| Crystal | Symmetry | Case | Functional | Remark | Result | expt. |
|---|---|---|---|---|---|---|
| w-AlN with 6.25% O on the anion sublattice and 2.08% compensating vacancies on the cation sublattice | - | (0001) film, biaxial misfit strain +2%, Al47N45O3 computational cell | DFT-LDA | not checked against measurements | cell parameter a 3.151 Å; lattice constant c 4.866 Å | - |
| RP-phase Sr3Ti2O7 with 1 Ca_Sr per 2 f.u. | - | stress-free, space group P1, the ideal Ruddlesden-Popper cell's axes a ≤ b | DFT-LDA | not checked against measurements | lattice parameter along the a axis 3.845 Å; lattice constant b 3.847 Å; lattice parameter c 19.832 Å; volume per f.u. 146.67 Å^3; avg. ∠M–X–M (X = anion linking MX₆ octahedra) 172.2 degrees; largest deviation of α, β or γ from 90° 0.2 degrees | - |
| rutile-type TiO2–GeO2 superlattice with (100) interfaces | - | 1/3 cation-layer sequence, stress-free, sp. gr. P2/m, ideal rutile axis convention | r2SCAN+rVV10 | not checked against measurements | lattice parameter along the a axis 4.461 Å; lattice constant b 4.457 Å; lattice parameter c 2.885 Å; volume per f.u. 28.69 Å^3; largest deviation of α, β or γ from 90° 0.1 degrees | - |
| perovskite (SrTiO3)_4 containing 1 substitutional Zr at Ti positions | - | (001)-oriented film under 0% biaxial strain, space group P1, pseudocubic setting with a ≤ b | DFT (PBEsol) | not checked against measurements; for one orientation of the dopants | lattice parameter along the a axis 3.947 Å; lattice constant b 3.947 Å; lattice parameter c 3.968 Å; volume per f.u. 61.82 Å^3; avg. ∠M–X–M (X = anion linking MX₆ octahedra) 165.3 degrees; largest deviation of α, β or γ from 90° 0.1 degrees | - |
| Zn-substituted polar orthorhombic ZrO2 with Zn on 3.12% of cation sites and 1.56% of the O sites vacant to compensate it | - | no applied stress, one SQS realization with cell contents Zr31ZnO63 | DFT (PBEsol) | not checked against measurements | cell parameter a 5.251 Å; b 5.049 Å; lattice constant c 5.083 Å | - |
| Pca21-phase ZrO2 in which Ge fills adjacent cation planes normal to a in turn, on 12.5% of the cation sites | - | supercell of Zr28Ge4O64, σ_ij = 0 for all components | hybrid DFT (HSE06) | not checked against measurements | cell parameter a 5.244 Å; b 5.029 Å; lattice constant c 5.078 Å | - |
| tetragonal YRh2Ge2 | I4/mmm | - | DFT (r2SCAN) | - | unit-cell edge length a 4.110 Å; lattice parameter c 10.298 Å | a = 4.103, c = 10.207 Å (CeAl2Ga2 type) |
| wurtzite-type AlN with gadolinium substituted on 8.33% of the cation sites | - | no applied stress, one SQS realization with cell contents Al44Gd4N48 | DFT-LDA | not checked against measurements | cell parameter a 3.151 Å; lattice constant c 4.999 Å | - |
| Al0.67Sc0.33N in the zinc blende structure with magnesium occupying 12.5% of the cation sites and compensating vacancies at 4.17% of the nitrogen sites | - | no applied stress, one SQS realization with cell contents Al26Sc16Mg6N46 | DFT (PBEsol) | not checked against measurements | cell parameter a 4.596 Å | - |
| layered hexagonal AlN co-doped with 16.7 cat% Be and 16.7 cat% Hf, held flat | - | no applied stress, one SQS realization with cell contents Al32Be8Hf8N48 | r2SCAN+rVV10 | not checked against measurements | cell parameter a 3.306 Å; lattice constant c 4.319 Å | - |
| Ta3AlC2 MAX phase | - | - | DFT (PBEsol) | - | unit-cell edge length a 3.0752 Å; lattice parameter c 19.0997 Å | a = 3.09, c = 19.135 Å (293 K, diffraction) |
| layered hexagonal (held flat) GaN with Zn on 12.5% of the cation sites and Hf on 12.5% of the cation sites | - | stress-free, one quasi-random Ga36Zn6Hf6N48 cell | DFT (r2SCAN) | not checked against measurements | cell parameter a 3.366 Å; lattice constant c 4.743 Å | - |
| anatase-phase TiO2 in which silicon replaces 1 of the titanium atoms in 8 formula units | - | film with 0% equibiaxial strain in the (001) plane, P-42m symmetry, undistorted anatase axes ordered a ≤ b | r2SCAN+rVV10 | not checked against measurements | lattice parameter along the a axis 3.731 Å; lattice constant b 3.731 Å; lattice parameter c 9.452 Å; volume per f.u. 32.90 Å^3 | - |
| layered hexagonal (held flat) Al0.67Sc0.33N with Ca on 8.33% of the cation sites and O on 8.33% of the anion sites | - | stress-free, one quasi-random Al28Sc16Ca4N44O4 cell | r2SCAN+rVV10 | not checked against measurements | cell parameter a 3.473 Å; lattice constant c 4.369 Å | - |
| trigonal Li7Pb2 | P-3m1 | - | DFT (r2SCAN) | - | unit-cell edge length a 4.730 Å; lattice parameter c 8.587 Å | a = 4.751, c = 8.589 Å (diffraction) |
| rutile-phase TiO2 containing 2 Y in place of Ti and 1 vacant O site per 12 formula units | - | stress-free P1 cell, most stable atomic arrangement found, axes from the ideal rutile unit cell (a ≤ b) | DFT-LDA | not checked against measurements; the rutile cell can't hold a distortion that may lower it | lattice parameter along the a axis 4.616 Å; lattice constant b 4.630 Å; lattice parameter c 3.054 Å; volume per f.u. 32.56 Å^3; largest deviation of α, β or γ from 90° 4.0 degrees | - |
| zinc-blende-type GaN alloyed with Yb at a cation fraction of 33.3% | - | no applied stress, one SQS realization with cell contents Ga32Yb16N48 | DFT-LDA | not checked against measurements | cell parameter a 4.661 Å | - |
| Sr-substituted polar orthorhombic ZrO2 with Sr on 3.12% of cation sites and 1.56% of the O sites vacant to compensate it | - | (111) layer biaxially strained by 0%, one Zr31SrO63 quasirandom cell, no configurational averaging | r2SCAN+rVV10 | not checked against measurements | cell parameter a 5.281 Å; b 5.066 Å; lattice constant c 5.105 Å | - |
| rhombohedral Zr3O | R-3c | - | DFT (r2SCAN) | - | a_hex 5.656 Å; hexagonal lattice constant c 15.578 Å | - |
| hexagonal LaAuIn | P-62m | - | DFT (r2SCAN) | - | unit-cell edge length a 7.835 Å; lattice parameter c 4.308 Å | a = 7.727, c = 4.315 Å (diffraction) |
| wurtzite-type AlN with scandium substituted on 8.33% of the cation sites | - | (0001) layer biaxially strained by 0%, one Al44Sc4N48 quasirandom cell, no configurational averaging | r2SCAN+rVV10 | not checked against measurements | cell parameter a 3.142 Å; lattice constant c 4.987 Å | - |
| rock salt-type AlN:Er (41.7% of cations) | - | no applied stress, one SQS realization with cell contents Al28Er20N48 | r2SCAN+rVV10 | not checked against measurements | cell parameter a 4.497 Å | - |
| perovskite BaTiO3 | - | (001) film at -1% biaxial strain, space group P4mm, pseudocubic axes a ≤ b | DFT-LDA | not checked against measurements; functionals give different space groups | lattice parameter along the a axis 3.909 Å; lattice constant b 3.909 Å; lattice parameter c 4.002 Å; volume per f.u. 61.14 Å^3; avg. ∠M–X–M (X = anion linking MX₆ octahedra) 175.3 degrees | - |
| hexagonal ZrNiGa | P-62m | - | RPBE | the lattice has imaginary phonons at 295 K in one or more functionals | unit-cell edge length a 6.9551 Å; lattice parameter c 3.4911 Å | - |